Simulation summary

- CdI2, sheet: vdW-DF2 (remark: without LO-TO splitting) highest Γ-point phonon frequency 137 cm⁻¹
- TiNi3GeSi3 [Pm]: PBE theoretical energy gap 0.00 eV
- LaIn3B4O12 [R32]: SevenNet-l3i5 (machine-learned potential) bulk modulus 140 GPa
- WMoO6 [Pm]: PBE0@PBE theoretical energy gap 3.64 eV
- Ru2CoNiSi8 [P2/m]: PET-OMat-S (machine-learned potential) bulk modulus 157 GPa
- SnCO4 [Cc]: PET-MAD-S 1.6+D3(BJ) (machine-learned potential) atomic volume 11.8 Å3/atom
- tetragonal BaFe2As2 [I4/mmm]: PBE (remark: doubtful) atomic volume 19.8 Å3/atom; vs expt.: volume 20.43 Å³/atom (293 K, diffraction)
- MoSi2-type Au2Al: revPBE density of states within about 0.2 eV of the Fermi energy 0.236 states/eV per atom, mean carrier speed at the Fermi energy 11.64 10⁵ m/s
- In3P2Sb [C222]: r2SCAN (remark: doubtful: it includes the strain energy of another functional's geometry) relative energy vs. I-4m2 ordering -0.402 meV per atom
- lonsdaleite Ge, started as lonsdaleite: PBE (remark: doubtful) G_Hill 42.93 GPa, aggregate Young's modulus Y (VRH) 103.8 GPa, C11 121.9 GPa, C12 28.16 GPa, C13 24.32 GPa, C33 138.5 GPa; vs expt.: Ge (Fd-3m): shear modulus 54.6 GPa, Young's modulus 131.6 GPa (isotropic aggregate from single-crystal data)
- SrSn3 [Pm-3m]: r2SCAN atomic volume 28.4 Å3/atom
- HgZnSe2 [P2]: PBEsol heat of formation -0.31 eV per atom
- GeSi5 [P3m1], +0.75% biaxial strain in the (0001) plane: MS2 theoretical energy gap 0.98 eV
- KFeSe2 [C2/c], +1.5% biaxial strain in the (001) plane: r2SCAN largest on-site spin moment 3.231 μ_B; vs expt.: unstrained KFeSe2 (C2/c): ordered moment 3 μB (for Fe, moment perpendicular to chain)
- TeTiO4 [Cmmm]: SevenNet-l3i5 (machine-learned potential) (remark: without LO-TO splitting) highest Γ-point phonon frequency 626 cm⁻¹
- RbN2 [I4/mmm]: PBEsol (remark: without LO-TO splitting) highest Γ-point phonon frequency 1965 cm⁻¹
- Au2NiAg [F-43m]: optB88-vdW atomic volume 16.1 Å3/atom
- PdNi6AuIn4 [Pmm2]: PET-OMat-S (machine-learned potential) atomic volume 16.9 Å3/atom
- W2Se3Te [P3m1]: LDA hole effective mass (harmonic mean over directions) 1.053 m_0
- SnSiO4 [Cmmm], on the lattice of SnGeO4: rev-vdW-DF2 (remark: without LO-TO splitting) highest Γ-point phonon frequency 696 cm⁻¹
- InGa5N6 [P3m1], +1.5% biaxial strain in the (0001) plane: LAK theoretical minimum direct energy gap 1.514 eV
- SnGe3 [P-4m2], -1% biaxial strain in the (100) plane: PET-OMAD-S (machine-learned potential) strain energy 1.813 meV per atom, mean in-plane normal stress in the tension-positive convention -1.119 GPa
- Co3Zn2O8 [P63mc]: SevenNet-0+D3(BJ) (machine-learned potential) atomic volume 9.9 Å3/atom
- Al5P3As2 [I-4m2], -2.25% biaxial strain in the (110) plane, other dimensions held: r2SCAN theoretical minimum direct energy gap 1.765 eV
- V3NiSi4 [R3]: LAK density of states within about 0.2 eV of the Fermi energy 0.618 states/eV per atom
- SnSb2Te4, two-dimensional (2D) nanosheet, +2% biaxial strain in its plane: MACE-MPA-0 (machine-learned potential) strain energy 4.612 meV per atom, mean in-plane 2D stress (positive = tensile) 1.509 N/m
- Ta4OsFe2Ir [R-3m], -2.4% uniaxial strain along [0001]: PW91 density of states within about 0.2 eV of the Fermi energy 0.805 states/eV per atom, spin polarization near the Fermi level 25.38 %, largest on-site spin moment 1.825 μ_B
- NbTi3O8 [C2/m], -2.4% biaxial strain in the (100) plane: PET-MAD-S 1.6 (machine-learned potential) atomic volume 10.6 Å3/atom
- Ag4Cr3MnO8 [C2/m]: PBE+U magnetization M 0.81 μ_B/atom
- CuSnO2 [P4/nmm]: PBEsol density of states within about 0.2 eV of the Fermi energy 0.373 states/eV per atom
- In4TeSeS2 [P3m1]: HSE06@PBE theoretical minimum direct energy gap 0.700 eV
- NiMn [P4/mmm]: r2SCAN+rVV10 largest on-site spin moment 3.576 μ_B